{"compound": "tin rhenium sulfide (SnReS₄)", "space_group": "P-6m2, #187", "method": "PBE+D3(BJ)", "calculated density [g cm⁻³]": 6.109, "average nearest-neighbor distance [Å]": 2.494, "cell parameter a [Å]": 3.414, "unit-cell edge length c [Å]": 11.66, "avg. NN distance at the Sn site (6 neighbors) [Å]": 2.566}
{"compound": "lead germanide (Pb₅Ge₇)", "space_group": "C2, #5", "method": "r²SCAN", "calculated density [g cm⁻³]": 8.221, "average nearest-neighbor distance [Å]": 2.736, "cell parameter a [Å]": 9.447, "unit-cell parameter b [Å]": 9.364, "unit-cell edge length c [Å]": 7.060, "cell angle beta (conventional cell) [°]": 92.36}
{"compound": "InBO₃", "space_group": "Pmmn, #59", "method": "GGA-PBE", "calculated density [g cm⁻³]": 5.012, "average nearest-neighbor distance [Å]": 1.503, "cell parameter a [Å]": 3.545, "unit-cell parameter b [Å]": 5.211, "unit-cell edge length c [Å]": 6.228, "avg. NN distance at the In site (12 neighbors) [Å]": 2.652}
{"compound": "Ga2NSb", "space_group": "P3m1", "method": "GGA-PBEsol", "calculated density [g cm⁻³]": 6.095, "average nearest-neighbor distance [Å]": 2.151, "cell parameter a [Å]": 3.593, "unit-cell edge length c [Å]": 6.707, "avg. NN distance at the Sb site (4 neighbors) [Å]": 2.636}
{"compound": "AlSc₂B₃N₆", "space_group": "P-6, #174", "method": "PBE+D3(BJ)", "calculated density [g cm⁻³]": 2.703, "average nearest-neighbor distance [Å]": 1.592, "cell parameter a [Å]": 5.071, "unit-cell edge length c [Å]": 6.437, "avg. NN distance at the Sc site (3 neighbors) [Å]": 2.048}
{"compound": "GeTiO₄", "space_group": "P6₃mc, #186", "method": "r²SCAN", "calculated density [g cm⁻³]": 2.254, "average nearest-neighbor distance [Å]": 1.746, "cell parameter a [Å]": 5.774, "unit-cell edge length c [Å]": 9.415, "avg. NN distance at the Ti site (4 neighbors) [Å]": 1.799}
{"compound": "bismuth thallium selenide (BiTlSe₂)", "space_group": "R-3m, #166", "experiment": "a = 4.24, c = 22.33 Å (rhombohedral, hexagonal axes)", "method": "GGA-PBEsol", "calculated density [g cm⁻³]": 8.241, "average nearest-neighbor distance [Å]": 3.011, "cell parameter a [Å]": 4.238, "unit-cell edge length c [Å]": 22.20, "avg. NN distance at the Bi site (6 neighbors) [Å]": 2.949}
{"compound": "magnesium gallium carbide (MgGa₂C₂)", "space_group": "P-6m2, #187", "method": "r²SCAN", "calculated density [g cm⁻³]": 4.622, "cell parameter a [Å]": 3.577, "avg. NN distance at the Ga site (5 neighbors) [Å]": 2.257}
{"compound": "beta-CuBr", "space_group": "P6₃mc, #186", "experiment": "a = 4.06 Å (hP4); CuBr (γ, F-43m): density = 5.26 g/cm³ (X-ray density)", "method": "GGA-PBE", "calculated density [g cm⁻³]": 5.070, "average nearest-neighbor distance [Å]": 2.476, "cell parameter a [Å]": 4.040, "unit-cell edge length c [Å]": 6.648, "avg. NN distance at the Br site (4 neighbors) [Å]": 2.480}
{"compound": "B3 BeS", "system": "under uniaxial strain of -3% in the [001] direction", "experiment": "unstrained BeS (cubic, F-43m): density = 2.36 g/cm³ (298 K)", "method": "GGA-PBE", "calculated density [g cm⁻³]": 2.382, "average nearest-neighbor distance [Å]": 2.104, "minimum first-shell distance around Be [Å]": 2.104, "maximum first-shell bond length around beryllium [Å]": 2.104, "avg. transverse strain ε_T [%]": 0.889}
{"compound": "Ir-Co-Cu-Al compound IrCoCu₄Al₆", "space_group": "P2/m, #10", "method": "GGA-PBEsol", "calculated density [g cm⁻³]": 6.824, "average nearest-neighbor distance [Å]": 2.476, "cell parameter a [Å]": 4.907, "unit-cell parameter b [Å]": 4.698, "unit-cell edge length c [Å]": 7.046, "cell angle beta (conventional cell) [°]": 91.56}
{"compound": "argutite (GeO₂)", "experiment": "density = 6.239 g/cm³ (tetragonal, 298 K), a = 4.395, c = 2.859 Å (rutile)", "method": "GGA-PBEsol", "calculated density [g cm⁻³]": 6.143, "average nearest-neighbor distance [Å]": 1.885, "cell parameter a [Å]": 4.426, "unit-cell edge length c [Å]": 2.887, "shortest distance between germanium and a neighbouring atom [Å]": 1.885}
{"compound": "InN", "space_group": "F-43m", "experiment": "density = 6.97 g/cm³ (cubic, X-ray), a = 4.98 Å (cubic, 300 K)", "method": "r²SCAN", "calculated density [g cm⁻³]": 6.849, "average nearest-neighbor distance [Å]": 2.165, "cell parameter a [Å]": 4.999, "shortest distance between indium and a neighbouring atom [Å]": 2.165}
{"compound": "CuAu-ordered InGaSb2", "space_group": "P-4m2", "method": "GGA-PBEsol", "calculated density [g cm⁻³]": 5.630, "average nearest-neighbor distance [Å]": 2.707, "cell parameter a [Å]": 4.468, "unit-cell edge length c [Å]": 6.325, "shortest distance between gallium and a neighbouring atom [Å]": 2.676}
{"compound": "Ti2Ni", "space_group": "Fd-3m", "system": "+1.2% uniaxial strain along [001]", "method": "GGA-PBEsol", "calculated density [g cm⁻³]": 5.917, "average nearest-neighbor distance [Å]": 2.504, "minimum first-shell distance around Ti [Å]": 2.444, "maximum first-shell bond length around titanium [Å]": 2.988, "avg. transverse strain ε_T [%]": -0.472}
{"compound": "hafnium vanadium nitride (HfVN₂)", "space_group": "P-6m2, #187", "method": "GGA-PBEsol", "calculated density [g cm⁻³]": 10.83, "average nearest-neighbor distance [Å]": 2.121, "cell parameter a [Å]": 2.933, "unit-cell edge length c [Å]": 5.295, "avg. NN distance at the V site (6 neighbors) [Å]": 2.092}
{"compound": "calcium magnesium nitride (CaMg₂N₂)", "space_group": "P-3m1, #164", "experiment": "a = 3.54, c = 6.091 Å", "method": "GGA-PBEsol", "calculated density [g cm⁻³]": 2.976, "average nearest-neighbor distance [Å]": 2.209, "cell parameter a [Å]": 3.528, "unit-cell edge length c [Å]": 6.043, "avg. NN distance at the N site (7 neighbors) [Å]": 2.341}
{"compound": "InGaAsSb", "space_group": "Pmm2", "method": "GGA-PBE", "calculated density [g cm⁻³]": 5.303, "average nearest-neighbor distance [Å]": 2.627, "cell parameter a [Å]": 4.360, "unit-cell parameter b [Å]": 4.392, "unit-cell edge length c [Å]": 6.234, "avg. NN distance at the Ga site (4 neighbors) [Å]": 2.624}
{"compound": "TaTiSi2", "space_group": "R-3m", "method": "GGA-PBEsol", "calculated density [g cm⁻³]": 7.282, "average nearest-neighbor distance [Å]": 2.522, "cell parameter a [Å]": 3.562, "unit-cell edge length c [Å]": 17.75, "avg. NN distance at the Ti site (6 neighbors) [Å]": 2.512}
{"compound": "Ti2IrCu", "space_group": "P21/m", "method": "LDA", "calculated density [g cm⁻³]": 10.43, "average nearest-neighbor distance [Å]": 2.517, "cell parameter a [Å]": 6.374, "unit-cell parameter b [Å]": 3.009, "unit-cell edge length c [Å]": 6.633, "cell angle beta (conventional cell) [°]": 118.3}
{"compound": "gallium aluminum phosphide (GaAl₂P₃)", "space_group": "Imm2, #44", "method": "GGA-PBEsol", "calculated density [g cm⁻³]": 2.945, "average nearest-neighbor distance [Å]": 2.362, "cell parameter a [Å]": 3.862, "unit-cell parameter b [Å]": 11.59, "unit-cell edge length c [Å]": 5.459, "avg. NN distance at the P site (4 neighbors) [Å]": 2.365}
{"compound": "Rb₆ClBr₅", "space_group": "C2/m, #12", "method": "r²SCAN", "calculated density [g cm⁻³]": 3.811, "average nearest-neighbor distance [Å]": 3.519, "cell parameter a [Å]": 11.61, "unit-cell parameter b [Å]": 8.197, "unit-cell edge length c [Å]": 9.155, "cell angle beta (conventional cell) [°]": 108.5}
{"compound": "platinum cobalt silicide (PtCoSi₂)", "space_group": "P4/mmm, #123", "method": "GGA-PBEsol", "calculated density [g cm⁻³]": 10.51, "average nearest-neighbor distance [Å]": 2.467, "cell parameter a [Å]": 2.876, "unit-cell edge length c [Å]": 5.927, "avg. NN distance at the Pt site (14 neighbors) [Å]": 2.747}
{"compound": "Zr7NiSi8", "space_group": "Pm", "method": "r²SCAN", "calculated density [g cm⁻³]": 5.543, "average nearest-neighbor distance [Å]": 2.557, "cell parameter a [Å]": 6.897, "unit-cell parameter b [Å]": 3.750, "unit-cell edge length c [Å]": 10.68, "cell angle beta (conventional cell) [°]": 90.33}
{"compound": "In₂PSb", "space_group": "R3m, #160", "method": "GGA-PBEsol", "calculated density [g cm⁻³]": 5.322, "average nearest-neighbor distance [Å]": 2.637, "cell parameter a [Å]": 4.379, "unit-cell edge length c [Å]": 43.10, "avg. NN distance at the P site (4 neighbors) [Å]": 2.612}
{"compound": "L12 Co₃Ti", "experiment": "a = 3.613 Å (cubic)", "method": "GGA-PBEsol", "calculated density [g cm⁻³]": 8.392, "average nearest-neighbor distance [Å]": 2.505, "cell parameter a [Å]": 3.542, "avg. NN distance at the Ti site (12 neighbors) [Å]": 2.505}
{"compound": "Pt-Al compound Pt₃Al", "space_group": "Pm-3m, #221", "system": "under uniaxial strain of -1.5% in the [110] direction", "experiment": "unstrained Pt3Al (phase not stated): density = 17.453 g/cm³ (X-ray)", "method": "GGA-PBEsol", "calculated density [g cm⁻³]": 17.65, "average nearest-neighbor distance [Å]": 2.695, "minimum first-shell distance around Al [Å]": 2.695, "maximum first-shell bond length around aluminum [Å]": 2.743, "avg. transverse strain ε_T [%]": 0.454}
{"compound": "In₂CdSiO₆", "space_group": "P-6m2, #187", "method": "r²SCAN", "calculated density [g cm⁻³]": 6.106, "average nearest-neighbor distance [Å]": 1.932, "cell parameter a [Å]": 3.457, "unit-cell edge length c [Å]": 12.24, "avg. NN distance at the Si site (5 neighbors) [Å]": 1.851}
{"compound": "MgPbSeTe", "space_group": "P3m1, #156", "method": "LDA", "calculated density [g cm⁻³]": 5.526, "average nearest-neighbor distance [Å]": 2.727, "cell parameter a [Å]": 4.234, "unit-cell edge length c [Å]": 8.481, "avg. NN distance at the Mg site (4 neighbors) [Å]": 2.617}
{"compound": "Sn₃Si₃P₈", "space_group": "P-6, #174", "method": "GGA-PBEsol", "calculated density [g cm⁻³]": 3.318, "average nearest-neighbor distance [Å]": 2.331, "cell parameter a [Å]": 10.15, "unit-cell edge length c [Å]": 3.859, "avg. NN distance at the Sn site (4 neighbors) [Å]": 2.521}
{"compound": "ErNi4Ag", "space_group": "F-43m", "system": "-1.5% biaxial strain in the (001) plane", "method": "GGA-PBEsol", "calculated density [g cm⁻³]": 10.67, "average nearest-neighbor distance [Å]": 2.517, "minimum first-shell distance around Ag [Å]": 2.804, "maximum first-shell bond length around silver [Å]": 2.954, "relative change in the (001) interplanar spacing [%]": 1.611}
{"compound": "manganese iodide (MnI₂)", "space_group": "C2/m, #12", "experiment": "MnI2 (CdI2 type, P-3m1): density = 5.01 g/cm³ (from X-ray lattice parameters, X-ray diffraction)", "method": "rVV10", "calculated density [g cm⁻³]": 5.096, "average nearest-neighbor distance [Å]": 2.910, "cell parameter a [Å]": 7.194, "unit-cell parameter b [Å]": 4.134, "unit-cell edge length c [Å]": 7.186, "cell angle beta (conventional cell) [°]": 109.7}